At the PET-OMAD-S+D3(BJ) (machine-learned potential) level, C14H8Se2 (space group P21/c) shows an atomic volume of 11 Å³ per atom. Measurements on it find a volume of 12.07 Å³/atom (298 K, diffraction). According to HSE06+D3, C10H10F6ClN2P (space group C2/m) (remark: doubtful) has a me* of 3.51 m_0.